Sc2PBi [P63/mmc], at 1 GPa / HSE06 / DOS near EF (about ±0.2 eV): 0.273 states/eV per atom
MgGeN2 [R3m] / PBEsol on HSE06 bands+SOC / one-third of the trace of the electron mobility tensor at 300 K: 901.4 cm²/Vs / basal-plane electron mobility at 300 K: 1000 cm²/Vs / μe,∥c (300 K): 703.2 cm²/Vs / μn (∥ strain plane, avg., 300 K): 851.8 cm²/Vs / out-of-plane component of the electron mobility μn under in-plane strain (300 K): 1000 cm²/Vs
HfZrGe2O8 [I-4m2] / PET-MAD-S 1.6 (machine-learned potential) / incompressibility: 214 GPa
WCu2Ag [P4/mmm] / PBEsol / formation energy from the elements: 0.24 eV atom⁻¹
Sr2ZnO3 [Pnma] / HSE06 / calculated band gap: 4.29 eV
TaHfS3Se [P3m1] / r²SCAN+rVV10 / formation energy from the elements: -1.46 eV atom⁻¹
Si5CGe4 [I-4m2] / r²SCAN+SOC / DOS near EF (about ±0.2 eV): 0.028 states/eV per atom
La4Ga2Al4SnGe [Imm2] / r2SCAN / average distance from Sn to its 3 nearest neighbors: 2.603 Å
TbGeBi [Cmcm] / PBEsol / net magnetic moment μ: 1.95 μB per atom
HgIn4As4S [R3m] / PBEsol / volume: 27.7 Å³ per atom
SrMgPd6 [P4/mmm] / r2SCAN / formation energy from the elements: -0.41 eV atom⁻¹
AgPbP [R3m] / SOGGA / incompressibility: 42 GPa
Al4BAs3Sb2 [R3m] / r2SCAN (remark: without LO-TO splitting) / highest-frequency Γ mode without LO–TO splitting: 611 cm-1
Sr2ZnSe2F2 [P-4m2] / WC / calculated band gap: 2.04 eV
Mg2RhAu4 [I4/mmm] / vdW-DF2 / volume: 20.5 Å³ per atom
Rh2PtNiAl4 [R-3m] / r2SCAN / cell length a: 4.208 Å / lattice constant c: 20.65 Å / mass density: 8.925 g/cc / avg. NN distance rNN: 2.526 Å / shortest Al nearest-neighbour distance: 2.494 Å / largest Al–ligand distance in the first coordination shell: 3.082 Å
Ca4Au4Bi3As [Imm2] / optB88-vdW / calculated band gap: 0.00 eV
CsHS [P2_1/m], under biaxial strain of +0.5% in the (010) plane / DD-RSH-CAM / calculated Eg (direct): 6.015 eV
BaY2O4 [Fd-3m] / r²SCAN50 / calculated band gap: 7.92 eV
Sb2O3 [P2_1/c], (010) biaxial strain, ε∥ = -3.6%, ε⊥ = 0 / r²SCAN+D3(BJ) (remark: doubtful: it relaxed to a cell whose proportions differ from the given one's by over 8%) / average in-plane stress (σxx + σyy)/2 (tensile > 0): -5.048 GPa
chalcopyrite CuInS2 [I-42d] / HSE06 / calculated band gap: 1.24 eV; vs experiment: band gap 1.55 eV (bulk)
GaAl2As3 [C222_1] / PBEsol / static dielectric constant: 12.7
Zn7Se6Te [R3m] / r2SCAN / hole effective mass (harmonic mean over directions): 0.330 m₀
CdSnP2 [I-42d], on the lattice of CdGeP2 / B1WC / calculated Eg (direct): 1.708 eV; vs experiment: unstrained CdSnP2 (I-42d): band gap 1.17 eV